DFT results

| Compound | Symmetry | Theory | Volume per atom [Å³ per atom] | expt. |
|---|---|---|---|---|
| NaLiTe | Pnma | LDA | 22.9 | volume = 25.07 Å³/atom (diffraction) |
| InGa2BP4 | R3m | GGA-PBEsol | 19.1 | - |
| Ti2VZn | Cmmm | GGA-PBEsol | 14.8 | - |
| cubic LuH2 | - | r²SCAN | 10.4 | volume = 10.62 Å³/atom (diffraction) |